Computed values

Q: What does r²SCAN give for a neutral Al-on-Ga antisite (site 3 of 3) in InGa3Al3Sb7 [Imm2] (28-atom cell)?
A: The average outward breathing displacement of the defect's nearest neighbours is 0.009 Å and the maximum displacement of a host atom from its unrelaxed position is 0.010 Å.

Q: What does LDA give for a neutral As interstitial in Ga2AlN2As [Pm] (24-atom cell)?
A: The density of electronic states g(E) within roughly 0.4 eV on either side of the Fermi level is 0.134 states/eV per atom.

Task: estimate the r²SCAN result for an O substitutional on C (site 3 of 3) in rhombohedral Zr₂Ta₃C₅ [R-3m, no. 166] (20% O) (remark: doubtful).
Answer: lattice constant c 39.73 Å

Task: estimate the HSE06 result for the rhombohedral YNiCuZn(11-20) surface [R3m, no. 160] (8.3 Å film).
Answer: E_vac − EF 3.9 eV

Task: estimate the r²SCAN result for monoclinic Sr₂Pb₄Te₃Se₃ [C2/m, no. 12].
Answer: formation enthalpy -1.1 eV per atom

Q: What does GGA-PBEsol give for the monoclinic In₃BiSe(010) surface [P2₁/m, no. 11] (8.9 Å film)?
A: The ionization potential is 4.3 eV.

Task: estimate the r²SCAN result for the tetragonal Ir₃Zn(100) surface [I4/mmm, no. 139] (7.6 Å film).
Answer: density of electronic states g(E) within roughly 0.2 eV on either side of the Fermi level 0.904 states/eV per atom

Q: What does B3LYP give for a neutral S-on-Mg antisite in orthorhombic BaMg₂S₃ [Immm, no. 71] (30-atom cell)?
A: The theoretical largest gap near EF is 3.226 eV and the theoretical HOMO-LUMO energy gap ΔEHL is 3.226 eV.

Q: What does r2SCAN+rVV10 give for the neutral Co vacancy in tetragonal YbCoIn₅ [P4/mmm, no. 123] (28-atom cell, from the pure elements)?
A: The energy of formation is 0.3 eV.

Q: What does r²SCAN give for a K substitutional on Sr (4-fold site) in tetragonal Sr₂CuInO₃S [P4/nmm, no. 129] (1 in 8)?
A: The theoretical largest gap near EF is 1.587 eV and the theoretical HOMO-LUMO energy gap ΔEHL is 0.000 eV.
When undoped Sr2CuInO3S (P4/nmm) is measured, the band gap is 2.29 eV (powder, diffuse reflectance).

Task: estimate the r2SCAN+D3(BJ)-ATM+SOC result for the neutral Y vacancy in hexagonal Y₂Ir₃Ga [P6₃/mmc, no. 194] (36-atom cell, from the pure elements) (remark: doubtful: it includes the strain energy of another functional's geometry).
Answer: energy of formation 3.4 eV

Q: What does WC give for orthorhombic BeZnS₂ [Pna2₁, no. 33]?
A: The theoretical band gap Eg is 3.3 eV.